1. 1T-VTe2 (P-3m1, No. 164): LDA (remark: without LO-TO splitting) highest zone-center phonon frequency 297 cm⁻¹
2. TaNbN2 (P-6, No. 174): PET-OMAD-S (machine-learned potential) (remark: without LO-TO splitting) highest zone-center phonon frequency 687 cm⁻¹
3. β-MoSi2 (P6222), +3.6% biaxial strain in the (0001) plane: GGA-PBEsol (remark: without LO-TO splitting) highest zone-center phonon frequency 418 cm⁻¹ [experiment: unstrained MoSi2 (I4/mmm): highest zone-centre phonon = 440 cm⁻¹ (Raman scattering)]
4. Cu3TeS3Cl (R3m, No. 160), (0001) biaxial strain, ε = +1%: GGA-PBEsol (remark: without LO-TO splitting) highest zone-center phonon frequency 343 cm⁻¹ [experiment: unstrained Cu3TeS3Cl (R3m): highest zone-centre phonon = 359 cm⁻¹ (powder, Raman)]
5. LuYbAl2O6 (P-3m1, No. 164): MACE-MPA-0 (machine-learned potential) (remark: without LO-TO splitting) highest zone-center phonon frequency 718 cm⁻¹
6. ZrO2 (Fm-3m, No. 225), at the lattice parameters of CeO2: GGA-PBE (remark: without LO-TO splitting) highest zone-center phonon frequency 402 cm⁻¹ [experiment: unstrained ZrO2 (monoclinic, P21/c): highest zone-centre phonon = 753 cm⁻¹ (powder, Raman spectroscopy)]
7. 3C-SiC (F-43m), -1.5% uniaxial strain along [001]: SCAN (remark: without LO-TO splitting) highest zone-center phonon frequency 798 cm⁻¹ [experiment: unstrained SiC (3C (zinc blende), F-43m): highest zone-centre phonon = 797.5 cm⁻¹ (292 K, FTIR reflectance)]
8. Mo2Ga (P6_3/mmc, No. 194): GGA-PBE (remark: without LO-TO splitting) highest zone-center phonon frequency 272 cm⁻¹